Simulation summary

[r2SCAN+rVV10] La4 Te3 (I-43d, #220): density ρ = 7.06 g/cm3, formation energy ΔE_cp relative to the most competing phases = 31 meV atom⁻¹, crystal binding energy relative to isolated atoms = 5.04 eV atom⁻¹, electronic DOS g(E_F) = 0.33 per eV per atom
[DFT-PBEsol] Ga1 N4 Sb1 Zn2 (I-4, #82): density ρ = 6.34 g/cm3
[DFT-HSE06] As2 Ba1 Ge1 O8 (C2/m, #12): calculated bandgap energy = 5.09 eV
[DFT-r2SCAN] Ir2 Y1 (P6_3/mmc, #194), wavelength: 633, thickness: 10: minimum plasma energy over polarizations = 1.51 eV, reflectance (633 nm) = 63 %, −ε′/ε″ (633 nm) = 0.01, color coordinate L* = 83, CIE a* = 0.00, b* value = 3
[DFT-r2SCAN] Au1 Cs2 F1 (Pmmm, #47): formation energy = -1.59 eV atom⁻¹
[the learned potential PET-MAD, at its own relaxed structure and not DFT's] C1 Mo2 P1 (P6_3/mmc, #194): equilibrium volume predicted by a machine-learned interatomic potential = 12.59 Å³/atom, E_f (MLIP energies, MLIP-relaxed geometries) = -0.239 eV atom⁻¹, ML-potential decomposition energy (negative if stable, all structures relaxed with the same potential) = 182 meV atom⁻¹
[DFT-r2SCAN] Li2GeI4 (Pnma): density ρ = 4.20 g/cm3, formation energy ΔE_cp relative to the most competing phases = 39 meV atom⁻¹, crystal binding energy relative to isolated atoms = 2.61 eV atom⁻¹
[BEEF-vdW against the same mixture] Y3Au2 (P4/mbm), compare: mixture: BEEF-vdW energy relative to the mixture of competing phases = 22 meV atom⁻¹
[HSE06+D3] Br1 In1 Se1 (Pmmn, #59): calculated direct band gap = 1.85 eV, density ρ = 5.67 g/cm3; vs expt.: Br1 In1 Se1 (CdCl2 type, R-3m): density = 5.11 g/cm³ (experimental density, not X-ray)
[anisotropic Eliashberg theory in PBEsol] Hf1 Os1 (Pm-3m, #221): anisotropic Eliashberg T_c = 0.0 K
[linear response in PBEsol] Nb3Bi2 (I4/mmm): electron-phonon coupling constant = 0.55
[optB86b-vdW] InGaBr2 (Pmma): magnetic moment per atom = 0.00 μB per atom
[PBEsol, at 300 K with vibrations] Er1 Mg2 (P6_3/mmc, #194): vibrationally corrected PBEsol equilibrium volume at 300 K = 25.16 Å³/atom; vs expt.: volume = 25.20 Å³/atom (diffraction)
[DFT-r2SCAN] Li3 Nb1 O4 (Pmn2_1, #31): electronic dielectric constant = 3.07, frequency of the lowest-lying optic mode at the zone centre = 116 1/cm, wavenumber of the highest vibrational mode at the Brillouin zone center with TO–LO splitting = 867 1/cm
[the Bethe-Salpeter equation (on r2SCAN's bands)] Br2 Cl2 O1 W1 (C2/m, #12): total oscillator strength density of the lowest-lying bright exciton = 0.28 per nm³, ΔE_ST = 427.4 meV, oscillator strength f of the lowest-energy bright exciton, maximized over light polarization = 0.8 per nm³, lowest singlet exciton binding energy from the Bethe–Salpeter equation = 0.544 eV, E(first bright exciton) − E(S_1) = 116 meV
[DFT-r2SCAN] glaserite-type K3LuV2O8: magnetic moment per atom = 0.00 μB per atom